Calculated properties

compound, symmetry, system, theory, remark, result, expt.
rhombohedral Al3GaBAs5, R3m, -1.5% biaxial strain in the (0001) plane, r²SCAN+SOC, -, "computed direct gap E_g,dir 0.483 eV", -
monoclinic PbSrBa2Se4, P2/m, -, B3PW91, -, "computed direct gap E_g,dir 3.366 eV", -
zinc-blende SiGe, F-43m, -, LDA+SOC, -, "computed direct gap E_g,dir 1.438 eV", -
tetragonal SnIn2Te, I-42d, -, DFT-HSE06, -, "computed direct gap E_g,dir 0.249 eV", -
rhombohedral PbSrTe2, R-3m, -, DFT-HSE06, -, "computed direct gap E_g,dir 2.140 eV", -
rhombohedral HfAl2ZnO6, R3, -, BLYP, -, "computed direct gap E_g,dir 4.274 eV", -
monoclinic CsHTe, P2_1/m, -, SG4, -, "computed direct gap E_g,dir 2.517 eV", -
orthorhombic AlAgO2, Pna2_1, +3% uniaxial strain along [001], evGW@r²SCAN, -, "computed direct gap E_g,dir 3.357 eV", -
Ba3Sc4O9, R-3m, -, DFT-HSE06, -, "computed direct gap E_g,dir 5.266 eV", -
NiAs-type BaO, P63/mmc, -1.2% uniaxial strain along [1-100], SCAN, -, "computed direct gap E_g,dir 2.906 eV", "unstrained BaO (NaCl type, Fm-3m): smallest direct gap = 3.98 eV (single crystal, 2 K, direct gap at X point)"
orthorhombic HgCd2SSe2, Cmc2_1, -, r²SCAN+D3(BJ), -, "computed direct gap E_g,dir 0.661 eV", -
trigonal PbLaSbO6, P312, -1% biaxial strain in the (11-20) plane, DD-RSH-CAM, -, "computed direct gap E_g,dir 5.110 eV", -
rhombohedral TeS2, R-3m, -, HSE06+D3, -, "computed direct gap E_g,dir 1.105 eV", -
orthorhombic Ca3SiO, Imma, +1% biaxial strain in the (001) plane, DFT-HSE06, -, "computed direct gap E_g,dir 0.578 eV; strain energy 1.879 meV atom⁻¹; half-trace of the in-plane stress tensor (compression negative) 1.421 GPa", "unstrained Ca3SiO (Imma): band gap = 0.87 eV (powder, diffuse reflectance)"
HgSc4As4Se, R3m, -, DFT-PBEsol, -, "computed direct gap E_g,dir 1.324 eV", -
monoclinic CdTlFBr2, P2_1/m, -1% biaxial strain in the (001) plane, DFT-r2SCAN, -, "computed direct gap E_g,dir 3.739 eV", -
monoclinic InYGe2O7, C2, -2% biaxial strain in the (001) plane, HISS, -, "computed direct gap E_g,dir 5.952 eV", -
CdTe, -, -, DD-RSH-CAM+SOC, -, "computed direct gap E_g,dir 1.503 eV", "band gap = 1.44 eV (β, 300 K)"
rhombohedral MgBaC2O6, R-3, -, OFR2, -, "computed direct gap E_g,dir 4.453 eV", -
M'-TaYO4, -, -1.5% biaxial strain in the (010) plane, DD-PBE0, -, "computed direct gap E_g,dir 6.686 eV", unstrained TaYO4 (C2/c): band gap = 5.0 eV (transmittance)
rhombohedral LaKS2, R-3m, -, DD-RSH-CAM+SOC, -, "computed direct gap E_g,dir 4.500 eV", -
hexagonal SrLiP, P6_3/mmc, -, DFT-HSE06, -, "computed direct gap E_g,dir 2.174 eV", -
tetragonal In5PAs4, I-4m2, -1.2% biaxial strain in the (001) plane, TPSSh, "doubtful: the k-mesh, or the interpolation on it, may be too coarse", "computed direct gap E_g,dir 0.453 eV", -
SnS2, Fd-3m, -, DD-RSH-CAM, -, "computed direct gap E_g,dir 2.665 eV", SnS2 (P-3m1): smallest direct gap = 2.88 eV (optical measurement)
rhombohedral ZnIn2S4, R3m, +1% biaxial strain in the (0001) plane, r²SCAN+D3(BJ), -, "computed direct gap E_g,dir 0.594 eV", "unstrained ZnIn2S4 (R3m): band gap = 2.86 eV (single crystal, optical absorption at room temperature)"
rhombohedral ZnPb3Se3Te, R3m, on the lattice of Pb3CdSe3Te, DFT-HSE06, -, "computed direct gap E_g,dir 0.967 eV", -
Pb2ZnS3, C2/m, -, AM05, -, "computed direct gap E_g,dir 1.229 eV", -
rhombohedral MgK2C2O6, R-3m, -, evGW0@PBEsol, -, "computed direct gap E_g,dir 7.700 eV", -
Sr2Ca2Mg2AsP3, Cm, +2.25% shear strain between [001] and [010], DFT-HSE06, -, "computed direct gap E_g,dir 2.044 eV; strain energy 1.568 meV atom⁻¹; τ_shear 0.884 GPa", -
tetragonal In4GaN5, I-4m2, on the lattice of ScIn4N5, DFT-HSE06, -, "computed direct gap E_g,dir 0.624 eV", "Ga0.2In0.8N (alloy, P63mc): band gap = 0.98 eV (film, 10 K, photoluminescence)"
tetragonal Bi2Ba5OSe, P4/mmm, -, SCAN0, -, "computed direct gap E_g,dir 1.798 eV", -
Ga5PAs3Sb, Imm2, on the lattice of Al5PAs3Sb, r²SCAN+D3(BJ)-ATM, -, "computed direct gap E_g,dir 0.739 eV", -